Computed values

compound  symmetry  case  method  remark  result  experiment
ScZr2N3  Pnma  -  r²SCAN  -  bulk modulus 249 GPa  -
triclinic SiBAsO₆  No. 1  -  r²SCAN+rVV10  -  CB to CB+1 separation ΔE at the CBM k-point 3.54 eV; closest approach in energy of the top valence band to the next lower band around the VBM 0.18 eV; smallest principal effective mass of holes 2.57 m₀; hole effective mass in the heaviest direction 13.58 m₀; absolute VBM offset between spin channels 0.00 eV; energy separation to the next band at the valence band maximum 0.65 eV  -
rhombohedral neodymium oxide (Nd₂O₃)  No. 148  -  HSE06  4f levels left out  computed smallest direct gap 5.12 eV; computed SOC-corrected band gap 5.07 eV  Nd2O3 (Ia-3): optical gap = 4.8 eV (give or take 0.1, at an unstated temperature, by spectroscopic ellipsometry, on an epitaxial film); Nd2O3 (P-3m1): band gap = 4.6 eV
tetragonal CeZr₂C₂N  No. 129  -  r²SCAN  -  bulk modulus 183 GPa  -
wurtzite zinc polonide  -  -  r²SCAN+rVV10  -  atomic volume 31.1 Å^3/atom  ZnPo (F-43m): volume = 31.39 Å³/atom (diffraction)
GaCrSe3  P31c  -  r²SCAN+rVV10  -  computed bandgap energy 1.12 eV  -
cubic Ga₇As₅Se₃  No. 198  -  HSE06  -  computed bandgap energy 1.56 eV  -
trigonal Mn₄Nb₂O₉  No. 165  -  r²SCAN+U  -  OER overpotential 0.51 V; ΔG(OH* → O*) 1.74 eV; OH* binding free energy ΔG_OH 0.83 eV  -
TaNb8C3P5SBr  P3m1  -  r²SCAN+D4  -  ρ 7.08 g/cm³; signed distance to the hull of all other phases (positive above) 38 meV/atom; total DOS at the Fermi energy 0.30 per eV per atom  -
rhombohedral Mg₃₂TeSe₂₅S₆(011̄2) slab  No. 160  -  r²SCAN  -  surface energy γ 0.63 J/m²  -
triclinic KHTe₂O₆F₂(010) slab  No. 2  -  r²SCAN+rVV10  -  surface energy γ 0.28 J/m²  -
tetragonal HgBe₃Se₄  No. 121  -  r²SCAN+rVV10  -  computed bandgap energy 2.31 eV  -
hexagonal La₄CuGaAs₂F₂  No. 194  -  r²SCAN  -  bulk modulus 72 GPa  -
CaPdO2  P4/mmm  -  r²SCAN+rVV10  -  formation energy -1.85 eV atom⁻¹  -
cubic beryllium tungstate (BeWO₄)  No. 216  -  r²SCAN  -  r2SCAN high-frequency relative permittivity 2.35  -
trigonal Ta₁₄HgGa₃SnC₁₀  No. 156  -  r²SCAN  -  atomic volume 13.4 Å^3/atom  -
orthorhombic Rb₂HfO₂(O₂)  No. 63  -  r²SCAN  -  ρ 5.57 g/cm³; signed distance to the hull of all other phases (positive above) 75 meV/atom; crystal binding energy relative to isolated atoms 5.03 eV atom⁻¹  -
Bi3RhNb11WO36  P1  -  r²SCAN  -  formation energy -2.52 eV atom⁻¹  -
monoclinic Zr₃O₃N₂  No. 5  -  r²SCAN  -  net magnetic moment μ 0.00 Bohr magnetons per atom  -
Mg5PtV12O36  P-1  -  r²SCAN  -  formation energy -2.54 eV atom⁻¹  -
tetragonal LaPa₃N₄(001) slab  No. 129  -  r²SCAN  -  work function φ 2.98 eV  -
Na15Ag(CN2)8  Cm  -  r²SCAN  -  atomic volume 12.8 Å^3/atom  -
Ga12O17  P63/mmc  -  r²SCAN  -  ρ 5.31 g/cm³; signed distance to the hull of all other phases (positive above) 70 meV/atom; crystal binding energy relative to isolated atoms 4.81 eV atom⁻¹  -
triclinic MnReO₅  No. 2  -  a learned potential, on slabs that it relaxed and DFT didn't  -  average surface energy of the equilibrium crystal shape from slabs relaxed with a machine-learned potential rather than DFT 0.52 J/m²; relative area of the predominant {hkl} family on the equilibrium crystal shape (ECS), from MLIP-optimized slabs without DFT reoptimization 42 %; flatness of the equilibrium crystal shape from slabs relaxed with a machine-learning potential rather than DFT 1.59; elongation of the Wulff construction from slabs optimized with a machine learning interatomic potential but not with DFT 1.19; Wulff shape sphericity (MLIP-relaxed slabs, no DFT relaxation) 0.83  -
orthorhombic sodium antimonite (NaSbO₂)  No. 37  -  r²SCAN  -  computed smallest direct gap 2.41 eV  -
orthorhombic Rb₃Zr₂I₇  No. 51  -  r²SCAN+rVV10  -  net magnetic moment μ 0.00 Bohr magnetons per atom  -
rhombohedral ordered Cs₀.₂₅Rb₀.₇₅LuO₂  No. 166  -  r²SCAN+U, at the ground state's structure  -  estimated energy separation from the Ce³⁺ 5d state to the conduction band minimum 0.03 eV  -
hexagonal CdMo₄S₈  No. 194  -  HSE06  -  computed bandgap energy 0.74 eV  -
triclinic Y₇TiGeW₇O₃₂  No. 1  -  r²SCAN+U  -  atomic volume 12.4 Å^3/atom  -
orthorhombic Sc₃Hf₄Ge₆Te  No. 59  -  r²SCAN+rVV10  -  atomic volume 19.2 Å^3/atom  -
monoclinic AcTaO₄  No. 14  -  HSE06  -  net magnetic moment μ 0.00 Bohr magnetons per atom  -
Mg2ReN3  P-1  no spin  r²SCAN  -  atomic volume 9.8 Å^3/atom  -